First-principles data

Formula  Space group  System  Functional  Remark  Result  measured
TiSe2  P42/nmc  on the lattice of ZrSe2  GGA-PBE  doubtful  density of electronic states g(E) within roughly 0.2 eV on either side of the Fermi level 0.297 states/eV per atom  -
ordered Ta0.5Nb0.5C  P4/mmm  (110) biaxial strain, ε = +2%  revPBE  -  density of electronic states g(E) within roughly 0.2 eV on either side of the Fermi level 0.345 states/eV per atom; Fermi velocity averaged over the Fermi surface 8.412 10⁵ m/s  -
Ag2In3 intermetallic  C2/m  at 2 GPa  LDA  doubtful: the k-mesh, or the interpolation on it, may be too coarse  density of electronic states g(E) within roughly 0.2 eV on either side of the Fermi level 0.352 states/eV per atom  -
niobium molybdenum arsenide NbMo3As4  Pm  -  GGA-PBEsol  -  density of electronic states g(E) within roughly 0.2 eV on either side of the Fermi level 0.588 states/eV per atom  -
TaNb2CN2  Imm2  +3% biaxial strain in the (001) plane  r²SCAN  -  density of electronic states g(E) within roughly 0.2 eV on either side of the Fermi level 0.318 states/eV per atom; energy relative to the unstrained structure 31.91 meV atom⁻¹; ⟨σ_∥⟩ (tension positive) 15.05 GPa  -
zirconium vanadium ruthenium silicide Zr2VRu3Si3  Amm2  -1.5% [100] uniaxial strain  GGA-PBEsol  -  density of electronic states g(E) within roughly 0.2 eV on either side of the Fermi level 0.693 states/eV per atom; degree of spin polarisation around E_F 4.81 %; energy relative to the unstrained structure 1.653 meV atom⁻¹; tension-positive uniaxial stress -2.212 GPa  -
B2 ScAg  Pm-3m  -  GGA-PBEsol  -  density of electronic states g(E) within roughly 0.2 eV on either side of the Fermi level 0.826 states/eV per atom; Fermi velocity averaged over the Fermi surface 4.466 10⁵ m/s; melting point 1517 K  melting point = 1503 K
In2S2Te  I4/mmm  -  r2SCAN+D3(BJ)  -  density of electronic states g(E) within roughly 0.2 eV on either side of the Fermi level 0.739 states/eV per atom  -
NiAgAl3 intermetallic  P3m1  -  GGA-PBE  -  density of electronic states g(E) within roughly 0.2 eV on either side of the Fermi level 0.201 states/eV per atom  -
La2PtAuAl6 intermetallic  Cm  at 1 GPa  r²SCAN  doubtful  density of electronic states g(E) within roughly 0.2 eV on either side of the Fermi level 0.342 states/eV per atom  -
1T-platinum(IV) selenide  P-3m1  -  LDA  -  density of electronic states g(E) within roughly 0.2 eV on either side of the Fermi level 0.253 states/eV per atom; Fermi velocity averaged over the Fermi surface 4.867 10⁵ m/s  -
zirconium molybdenum nitride ZrMo3N4  P-3m1  -  revTPSS  -  density of electronic states g(E) within roughly 0.2 eV on either side of the Fermi level 0.385 states/eV per atom  -
B2 CaCd  Pm-3m  -  LDA  -  density of electronic states g(E) within roughly 0.2 eV on either side of the Fermi level 0.680 states/eV per atom; Fermi velocity averaged over the Fermi surface 6.747 10⁵ m/s  -
AlNi intermetallic  R-3m  -  MS2  -  density of electronic states g(E) within roughly 0.2 eV on either side of the Fermi level 0.394 states/eV per atom  -
tin vanadium sulfide SnV2S6  -  2D sheet  GGA-PBE  -  density of electronic states g(E) within roughly 0.2 eV on either side of the Fermi level 0.703 states/eV per atom; degree of spin polarisation around E_F 89.15 %; highest spin magnetic moment among all atomic sites 1.021 Bohr magnetons  -
CrTaC2  P4/mmm  -  GGA-PBE  -  density of electronic states g(E) within roughly 0.2 eV on either side of the Fermi level 0.512 states/eV per atom; Fermi velocity averaged over the Fermi surface 3.384 10⁵ m/s; degree of spin polarisation around E_F 44.99 %; VRH shear modulus G 181.3 GPa; modulus of elasticity (Hill average) 443.8 GPa; elastic stiffness c11 531.2 GPa  -
WP (tungsten monophosphide)  F-43m  -  WC  -  density of electronic states g(E) within roughly 0.2 eV on either side of the Fermi level 1.411 states/eV per atom; Fermi velocity averaged over the Fermi surface 3.372 10⁵ m/s  -
iron gallium antimonide Fe2GaSb  P2_1  (001) biaxial strain, ε = -0.8%  GGA-PBE  -  density of electronic states g(E) within roughly 0.2 eV on either side of the Fermi level 0.950 states/eV per atom; degree of spin polarisation around E_F -52.35 %; highest spin magnetic moment among all atomic sites 1.816 Bohr magnetons; energy relative to the unstrained structure 1.228 meV atom⁻¹; ⟨σ_∥⟩ (tension positive) -1.496 GPa  -
Zr2HfSnTe8  -  sheet, +0.8% biaxial strain in its plane  GGA-PBE  doubtful  density of electronic states g(E) within roughly 0.2 eV on either side of the Fermi level 0.320 states/eV per atom  -
ScSrB4C4  P4/m  -1% [110] uniaxial strain  PBE+SOC  -  density of electronic states g(E) within roughly 0.2 eV on either side of the Fermi level 0.117 states/eV per atom  -
ReMoS2Se2  P-6m2  (0001) biaxial strain, ε = -1.6%  LDA  -  density of electronic states g(E) within roughly 0.2 eV on either side of the Fermi level 0.307 states/eV per atom  -
Ni4Pd intermetallic  Immm  -  GGA-PBEsol  -  density of electronic states g(E) within roughly 0.2 eV on either side of the Fermi level 1.722 states/eV per atom; degree of spin polarisation around E_F -79.68 %; highest spin magnetic moment among all atomic sites 0.734 Bohr magnetons  -
SnCd3Se2Te2  P4mm  +1.6% uniaxial strain along [110], other dimensions held  GGA-PBE  -  density of electronic states g(E) within roughly 0.2 eV on either side of the Fermi level 0.251 states/eV per atom  -
MnP-type nickel monosilicide  Pnma  (001)-plane biaxial strain: -3%, cell clamped out of plane  LDA  -  density of electronic states g(E) within roughly 0.2 eV on either side of the Fermi level 0.255 states/eV per atom; ⟨σ_∥⟩ (tension positive) -17.18 GPa  -
GaBNSb  R3m  -  r²SCAN  doubtful  density of electronic states g(E) within roughly 0.2 eV on either side of the Fermi level 0.111 states/eV per atom  -
ordered NiGe0.5Si0.5  Pmn2_1  (001) biaxial strain, ε = -1%  GGA-PBEsol  -  density of electronic states g(E) within roughly 0.2 eV on either side of the Fermi level 0.299 states/eV per atom; ⟨σ_∥⟩ (tension positive) -2.718 GPa  -
strontium calcium iron oxide Sr2CaFeO4  Pmmm  -  GGA-PBE  -  density of electronic states g(E) within roughly 0.2 eV on either side of the Fermi level 0.243 states/eV per atom; degree of spin polarisation around E_F -28.04 %; highest spin magnetic moment among all atomic sites 2.860 Bohr magnetons  -
MoCu intermetallic  R-3m  -  LDA  -  density of electronic states g(E) within roughly 0.2 eV on either side of the Fermi level 0.722 states/eV per atom; Fermi velocity averaged over the Fermi surface 5.858 10⁵ m/s  -
La2NiZnSb4  P-4m2  at 4 GPa  GGA-PBE  -  density of electronic states g(E) within roughly 0.2 eV on either side of the Fermi level 0.326 states/eV per atom  -
AlSb  Pmmn  +0.8% biaxial strain in the (100) plane  GGA-PBE  -  density of electronic states g(E) within roughly 0.2 eV on either side of the Fermi level 0.500 states/eV per atom; Fermi velocity averaged over the Fermi surface 7.346 10⁵ m/s; energy relative to the unstrained structure 0.843 meV atom⁻¹; ⟨σ_∥⟩ (tension positive) 0.611 GPa  -
FePTe3  R-3  -  rev-vdW-DF2  -  density of electronic states g(E) within roughly 0.2 eV on either side of the Fermi level 0.585 states/eV per atom  -
ZrHfCN  R3m  -  GGA-PBEsol  -  density of electronic states g(E) within roughly 0.2 eV on either side of the Fermi level 0.240 states/eV per atom; Fermi velocity averaged over the Fermi surface 8.584 10⁵ m/s  -